{"formula": "α-GeSe", "sg": "Pnma", "xc": "rev-vdW-DF2", "lattice parameter a [angstrom]": 10.98, "b-axis length [angstrom]": 3.884, "lattice parameter c [angstrom]": 4.390, "crystal density [g/cc]": 5.381, "mean NN distance [angstrom]": 2.589, "average interlayer spacing [angstrom]": 5.488, "measured": "a = 10.79, b = 3.82, c = 4.38 Å (diffraction, on the paper's own axes), density 5.52 g/cm³ (orthorhombic)"}
{"formula": "GaAlIn2AsSb3", "sg": "Amm2, #38", "case": "Cd incorporated on the Ga sublattice, sublattice concentration 1/4", "xc": "GGA-PBEsol", "lattice parameter a [angstrom]": 4.387, "b-axis length [angstrom]": 8.832, "lattice parameter c [angstrom]": 12.54, "average distance from the dopant site to its 4 nearest neighbors [angstrom]": 2.736, "volume change per atom [%]": 0.733}
{"formula": "NbSiAs", "sg": "P4/nmm, #129", "xc": "GGA-PBE", "lattice parameter a [angstrom]": 3.509, "lattice parameter c [angstrom]": 7.953, "crystal density [g/cc]": 6.643, "mean NN distance [angstrom]": 2.619, "shortest interatomic distance d_min [angstrom]": 2.481, "measured": "a = 3.491, c = 7.899 Å (diffraction)"}
{"formula": "LiBeIrCu", "sg": "F-43m", "case": "Ag substituting for Cu, 1 in 8", "xc": "r²SCAN", "lattice parameter a [angstrom]": 5.581, "average distance from the dopant site to its 8 nearest neighbors [angstrom]": 2.459, "volume change per atom [%]": 1.651}
{"formula": "Al2CuIr", "sg": "Cmme, #67", "xc": "GGA-PBE", "lattice parameter a [angstrom]": 5.111, "b-axis length [angstrom]": 8.124, "lattice parameter c [angstrom]": 5.251, "crystal density [g/cc]": 9.435, "mean NN distance [angstrom]": 2.563, "shortest interatomic distance d_min [angstrom]": 2.556, "measured": "a = 5.065 Å (X-ray powder diffraction, on the paper's own axes)"}
{"formula": "Ti3ZrO8", "sg": "Cmmm, #65", "xc": "GGA-PBEsol", "lattice parameter a [angstrom]": 6.557, "b-axis length [angstrom]": 6.613, "lattice parameter c [angstrom]": 6.051}
{"formula": "TiHfO4", "sg": "P-42_1m, #113", "case": "Pd incorporated on the Hf sublattice, sublattice concentration 1/4", "xc": "GGA-PBEsol", "lattice parameter a [angstrom]": 4.673, "lattice parameter c [angstrom]": 6.121, "average distance from the dopant site to its 6 nearest neighbors [angstrom]": 2.006, "volume change per atom [%]": -1.766}
{"formula": "NiCo2Fe", "sg": "P4/mmm, #123", "case": "Zn incorporated on the Fe sublattice, Zn doping level: 12.5%", "xc": "GGA-PBEsol", "lattice parameter a [angstrom]": 3.474, "lattice parameter c [angstrom]": 3.519, "average distance from the dopant site to its 12 nearest neighbors [angstrom]": 2.489, "volume change per atom [%]": 0.341}
{"formula": "IrRuBr6", "sg": "P-31m, #162", "case": "Te incorporated on the Br sublattice, sublattice concentration 1/18", "xc": "PBE+D3(BJ)", "lattice parameter a [angstrom]": 6.436, "lattice parameter c [angstrom]": 5.920, "average distance from the dopant site to its 2 nearest neighbors [angstrom]": 2.555, "volume change per atom [%]": -0.451}
{"formula": "Mo2W2S7Se", "sg": "P3m1, #156", "case": "P incorporated on the S sublattice (site 4 of 7), P doping level: 14.3%", "xc": "r2SCAN+D3(BJ)", "lattice parameter a [angstrom]": 3.194, "lattice parameter c [angstrom]": 24.60, "average distance from the dopant site to its 3 nearest neighbors [angstrom]": 2.409, "volume change per atom [%]": -0.603}
{"formula": "ZnCo2Ge", "sg": "Fm-3m, #225", "xc": "GGA-PBEsol", "lattice parameter a [angstrom]": 5.665, "crystal density [g/cc]": 9.348, "mean NN distance [angstrom]": 2.453, "shortest interatomic distance d_min [angstrom]": 2.453, "measured": "a = 5.74 Å (MnCu2Al type)"}
{"formula": "stishovite (SiO2)", "sg": "P4_2/mnm, #136", "case": "N incorporated on the O sublattice, -3.6% biaxial strain in the (001) plane, 1/16 doping", "xc": "GGA-PBE", "lattice parameter a [angstrom]": 4.081, "lattice parameter c [angstrom]": 2.762, "average distance from the dopant site to its 3 nearest neighbors [angstrom]": 1.790, "volume change per atom [%]": 0.482}